Calculated properties

r2SCANh run on Ta4Ca5O15 (space group P-3c1) finished: calculated minimum direct band gap = 4.75 eV, calculated band gap with SOC = 4.63 eV, calculated density = 6.42 g cm⁻³, signed distance to the hull of all other phases (positive above) = 60 meV atom⁻¹
HSE06 run on SnPbCa2Te4 (space group P4/mmm) finished: calculated minimum direct band gap = 0.75 eV
HSE06 run on SrFeN2 (space group P-1) finished: calculated minimum direct band gap = 1.09 eV
HSE06 run on LuAlB2O6 (space group R-3) finished: calculated minimum direct band gap = 7.89 eV, calculated density = 5.58 g cm⁻³, signed distance to the hull of all other phases (positive above) = 16 meV atom⁻¹
HSE06 run on ordered In0.75Al1.25O3 (space group Ia-3d) finished: calculated minimum direct band gap = 4.29 eV
HSE06 run on tetragonal CsN3 (space group I4/mcm) finished: calculated minimum direct band gap = 5.49 eV
HSE06 run on In2Zn2S5 (space group R3m) finished: calculated minimum direct band gap = 0.81 eV [experiment: band gap 2.62 eV (IIIa, 300 K, direct, E perpendicular to c, reflection)]
HSE06+D3 run on Sb2O3 (space group P212121) finished: calculated minimum direct band gap = 3.45 eV, calculated band gap with SOC = 3.16 eV, calculated density = 6.24 g cm⁻³, signed distance to the hull of all other phases (positive above) = 28 meV atom⁻¹ [experiment: Sb2O3 (Fd-3m): optical gap 4.0 eV (roughly, for indirect transitions, at an unstated temperature, by optical measurements); Sb2O3 (orthorhombic (valentinite), Pccn): density 5.67 g/cm³ (298 K); Sb2O3 (orthorhombic, Pccn): optical gap 3.3 eV]
HSE06 run on Ca2Ge3O8 (space group C2/m) finished: calculated minimum direct band gap = 5.41 eV, calculated density = 4.68 g cm⁻³, signed distance to the hull of all other phases (positive above) = 16 meV atom⁻¹
HSE06 run on ZnBaSiO4 (space group P63) finished: calculated minimum direct band gap = 5.56 eV, calculated band gap with SOC = 5.51 eV
HSE06 run on orthorhombic CaHfO3 (space group Pnma) finished: calculated minimum direct band gap = 6.15 eV, calculated band gap with SOC = 6.09 eV
HSE06 run on La3In5O12 (space group Ia-3d) finished: calculated minimum direct band gap = 3.71 eV, calculated band gap with SOC = 3.70 eV, calculated density = 6.61 g cm⁻³, signed distance to the hull of all other phases (positive above) = 27 meV atom⁻¹
HSE06 run on Ba2CaTeO6 (space group Fm-3m) finished: calculated minimum direct band gap = 5.28 eV
r2SCAN run on BaTe3 (space group P-421m) finished: calculated minimum direct band gap = 1.16 eV, calculated band gap with SOC = 1.01 eV
HSE06 run on double perovskite TaScCa2O6 finished: calculated minimum direct band gap = 5.46 eV
HSE06 run on InAuSe2 (space group R-3m) finished: calculated minimum direct band gap = 1.04 eV
HSE06 run on HgAg2GeS4 (space group I-42m) finished: calculated minimum direct band gap = 1.25 eV
HSE06 run on Mg3Cs2Te4 (space group Ibam) finished: calculated minimum direct band gap = 3.46 eV
HSE06 run on zincblende MgS finished: calculated minimum direct band gap = 4.53 eV, calculated density = 2.06 g cm⁻³, signed distance to the hull of all other phases (positive above) = 22 meV atom⁻¹ [experiment: MgS (Fm-3m): density 2.68 g/cm³ (pycnometry)]
HSE06 run on BiSbSeBr (space group R-3m) finished: calculated minimum direct band gap = 0.53 eV
HSE06 run on YAB (YAl3(BO3)4) (space group R32) finished: calculated minimum direct band gap = 7.42 eV, calculated band gap with SOC = 7.37 eV [experiment: optical gap 7.5 eV (ultraviolet transmission cutoff), optical gap 7.29 eV (vacuum-ultraviolet transmission cutoff)]
HSE06 run on IrLiK3O4 (space group C2/c) finished: calculated minimum direct band gap = 2.57 eV, calculated band gap with SOC = 2.43 eV
HSE06 run on Bi6IrO12 (space group R-3) finished: calculated minimum direct band gap = 1.57 eV, calculated band gap with SOC = 1.36 eV
r2SCAN0 run on TaAlO4 (space group C2/m) finished: calculated minimum direct band gap = 7.31 eV, calculated density = 6.51 g cm⁻³, signed distance to the hull of all other phases (positive above) = 11 meV atom⁻¹ [experiment: TaAlO4 (alumotantite, Pbcn): density 7.47 g/cm³]
HSE06 run on hexagonal Y2O2S (space group P-3m1) finished: calculated minimum direct band gap = 4.40 eV
HSE06 run on Bi2O2S (space group Pnnm) finished: calculated minimum direct band gap = 2.04 eV
HSE06 run on CrMnLi2O4 (space group C2/c) finished: calculated minimum direct band gap = 3.29 eV
HSE06 run on InSbSe (space group Pm) finished: calculated minimum direct band gap = 1.67 eV, calculated band gap with SOC = 1.31 eV
r2SCAN+rVV10 run on ordered In0.75Ga0.25P (space group I-42m) finished: calculated minimum direct band gap = 1.27 eV [experiment: In0.75Ga0.25P (P63mc): band gap 1.6 eV (nanostructure, 10 K, photoluminescence assigned to band-to-band emission)]
HSE06 run on β-MnO2 (space group P42/mnm) finished: calculated minimum direct band gap = 2.15 eV [experiment: band gap 0.25 eV (pyrolusite)]
r2SCAN run on Ca2HfO4 (space group Pbam) finished: calculated minimum direct band gap = 4.37 eV
HSE06 run on BeHg2Te3 (space group Cc) finished: calculated minimum direct band gap = 1.13 eV, calculated density = 7.27 g cm⁻³, signed distance to the hull of all other phases (positive above) = 27 meV atom⁻¹